We ran DFT-LDA on PdPt2Ni (Pmmm) (-1.2% uniaxial strain along [010]) and found that its magnetic moment is 0.00 Bohr magnetons per atom.
When CoNi2Pd (C2/m, #12) is calculated with DFT (PBE), the magnetic moment is 0.86 Bohr magnetons per atom.
When BaMn4O8 (R-3m, #166) is calculated with MS2, the magnetic moment is 0.77 Bohr magnetons per atom.
We ran LDA (VWN) on Ni4N (Pm-3m) (+1% biaxial strain in the (110) plane, other dimensions held) and found that its magnetic moment is 0.25 Bohr magnetons per atom.
We ran DFT (PBEsol) on CdCu2MgO4 (P3m1, #156) and found that its magnetic moment is 0.05 Bohr magnetons per atom.
When O8TiVW2 (Immm, #71) (-1.2% (001) biaxial strain) is calculated with LDA+U (remark: not the ground state), the magnetic moment is 0.20 Bohr magnetons per atom.
We ran DFT (PBEsol) on Ni2MnIn (Fm-3m) and found that its magnetic moment is 1.08 Bohr magnetons per atom. In the lab, Ni2MnIn (Fm-3m) shows a saturation moment per atom of 1.028 μB (5 K, SQUID magnetometry).
When K5Co2FeO6 (I-42d) is calculated with r2SCAN meta-GGA, the magnetic moment is 0.07 Bohr magnetons per atom.
We ran DFT (PBEsol) on vanadium dioxide(B) (C2/m, #12) (same cell size and shape as TiO2) and found that its magnetic moment is 0.33 Bohr magnetons per atom.
When C14 Laves phase Co2Ta (moments aligned ferromagnetically) is calculated with DFT (PBE), the magnetic moment is 0.24 Bohr magnetons per atom.
We ran DFT (PBE) on As2Cl12Cs4Mn (R-3m, #166) (uniaxial strain ε = +1.5% along [1-100]) and found that its magnetic moment is 0.26 Bohr magnetons per atom.
When PtCoPd (P3m1) is calculated with TPSS, the magnetic moment is 0.87 Bohr magnetons per atom.
We ran DFT (PBE) on B2FePd (Amm2, #38) and found that its magnetic moment is 0.36 Bohr magnetons per atom.
We ran BLYP on Fe2C (Pnnm) (+3% biaxial strain in the (100) plane) and found that its magnetic moment is 1.07 Bohr magnetons per atom. In experiments on unstrained Fe2C (χ, C2/c), the saturation moment per atom is 1.17 μB.
When L10 NiPt (P4/mmm) is calculated with revPBE, the magnetic moment is 0.55 Bohr magnetons per atom. When Ni0.5Pt0.5 (alloy, Fm-3m) is measured, the saturation moment per atom is 0.22 μB (average moment per atom).
When TaTe8V (P422, #89) (+1.2% (110) biaxial strain) is calculated with DFT (PBE), the magnetic moment is 0.06 Bohr magnetons per atom.
When C2CoNi (P4/mmm, #123) (same cell size and shape as CoNiB2) is calculated with r2SCAN meta-GGA, the magnetic moment is 0.26 Bohr magnetons per atom.
When a sheet of CuCl2 (+3% uniaxial strain in its plane, at right angles to a shortest lattice vector, other dimensions held) is calculated with DFT (PBE) (remark: doubtful), the magnetic moment is 0.04 Bohr magnetons per atom.
We ran DFT-LDA on TiCr3Se6 (R3) and found that its magnetic moment is 0.21 Bohr magnetons per atom.
When AlCoPt2 (R3m, #160) is calculated with rSCAN, the magnetic moment is 0.47 Bohr magnetons per atom.
We ran DFT (PBEsol) on FeCoB (Fmmm) (-0.8% biaxial strain in the (100) plane) and found that its magnetic moment is 0.90 Bohr magnetons per atom.
We ran DFT (PBE) on Fe7NiPt8 (Cmmm, #65) (16 GPa) and found that its magnetic moment is 1.46 Bohr magnetons per atom.
We ran DFT (PBEsol) on a 2D sheet of BrIOV (same cell size and shape as NbOBrI) and found that its magnetic moment is 0.25 Bohr magnetons per atom.
When hexagonal gadolinium indate is calculated with PBE+U, the magnetic moment is 0.00 Bohr magnetons per atom.
We ran PW91 on F4KNaNi (Fmm2, #42) and found that its magnetic moment is 0.00 Bohr magnetons per atom.
When FePd (R-3m) is calculated with revPBE, the magnetic moment is 1.60 Bohr magnetons per atom. Experiment gives FePd (alloy, Fm-3m) a saturation moment per atom of 1.685 μB (magnetic induction).
We ran DFT-LDA on FeMnTi2 (P4/mmm, #123) (+1.5% (001) biaxial strain) and found that its magnetic moment is 0.14 Bohr magnetons per atom.
We ran PBE+U on Li2O8SnV3 (Cc, #9) and found that its magnetic moment is 0.36 Bohr magnetons per atom.
We ran PBE+U on NaCr3O2F6 (P21/c) and found that its magnetic moment is 0.25 Bohr magnetons per atom.
When Cl6MnSn (R3, #146) (+2% (0001) biaxial strain) is calculated with DFT-LDA, the magnetic moment is 0.62 Bohr magnetons per atom.
When alpha-sodium iridate is calculated with HSEsol, the magnetic moment is 0.17 Bohr magnetons per atom.
We ran DFT (PBE) on AgFeO2 (silver ferrite) (Cmcm, #63) (uniaxial strain ε = +3% along [100]) and found that its magnetic moment is 0.00 Bohr magnetons per atom.